Computed values

| Formula | Symmetry | Case | Functional | Result | experiment |
|---|---|---|---|---|---|
| hexagonal TiNbN₂ | P-6m2, hexagonal | - | PBEsol | a-axis lattice constant 2.906 Å; c-axis lattice parameter 5.519 Å; density 6.942 g/cc; mean nearest-neighbour (NN) spacing 2.164 Å; minimum atomic pair distance r_min 2.156 Å | - |
| monoclinic SnGeSb₂Se₂Te₃ | Cm, monoclinic | - | PBEsol | a-axis lattice constant 13.34 Å; lattice parameter b 5.909 Å; c-axis lattice parameter 9.265 Å; conventional-cell β 133.7 degrees | - |
| hexagonal LiY₃S₃Se₂ | P-62m, hexagonal | - | PBEsol | a-axis lattice constant 9.078 Å; c-axis lattice parameter 4.244 Å; density 2.894 g/cc; mean nearest-neighbour (NN) spacing 2.483 Å; average distance between Se and its 3 nearest neighbours 2.752 Å | - |
| hexagonal HfNbN₂ | P-6m2, hexagonal | - | PBE | a-axis lattice constant 3.053 Å; c-axis lattice parameter 5.561 Å; density 11.08 g/cc; mean nearest-neighbour (NN) spacing 2.233 Å; minimum atomic pair distance r_min 2.221 Å | - |
| BaSrTi2O6 | R3m | - | PBE | a-axis lattice constant 5.664 Å; c-axis lattice parameter 13.96 Å | - |
| half-Heusler ZrCoSb | - | - | PBEsol | a-axis lattice constant 6.024 Å | a = 6.074 Å (300 K, powder XRD) |
| tetragonal SrCuNiAs₂ | I-4m2, tetragonal | Ge_{As} defect, on 1 of 10 sublattice sites | PBEsol | a-axis lattice constant 4.136 Å; c-axis lattice parameter 10.24 Å; mean distance between the dopant and its 4 nearest neighbours 2.383 Å; volumetric strain based on volume per atom -0.218 % | - |
| rhombohedral B₂AsSb | R3m, rhombohedral | Ge_{B} defect (next to 3 As and 1 Sb), on 1 of 14 sublattice sites | LDA | a-axis lattice constant 3.556 Å; c-axis lattice parameter 17.38 Å; mean distance between the dopant and its 4 nearest neighbours 2.454 Å; volumetric strain based on volume per atom 3.698 % | - |
| Al5GaSb6 | Cm | - | PBE | a-axis lattice constant 7.629 Å; lattice parameter b 13.21 Å; c-axis lattice parameter 7.629 Å; density 4.283 g/cc; mean nearest-neighbour (NN) spacing 2.696 Å; conventional-cell β 109.5 degrees | - |
| cubic indium | Fm-3m, cubic | Hg_{In} defect, on 1 of 27 sublattice sites | LDA | a-axis lattice constant 4.610 Å; mean distance between the dopant and its 12 nearest neighbours 3.245 Å; volumetric strain based on volume per atom -0.380 % | - |
| orthorhombic titanium monosilicide | Cmmm, orthorhombic | - | PBE | a-axis lattice constant 3.657 Å; lattice parameter b 4.189 Å; c-axis lattice parameter 3.811 Å; density 4.320 g/cc; mean nearest-neighbour (NN) spacing 2.641 Å; minimum atomic pair distance r_min 2.641 Å | TiSi (Pnma): density 4.21 g/cm³ (X-ray) |
| LiBO2 | P21/c | N substituting for O (4-fold site), 1 in 16 | r2SCAN | a-axis lattice constant 5.839 Å; lattice parameter b 4.358 Å; c-axis lattice parameter 6.449 Å; ⟨d_NN⟩ at the dopant site 1.387 Å; volumetric strain based on volume per atom 1.787 % | - |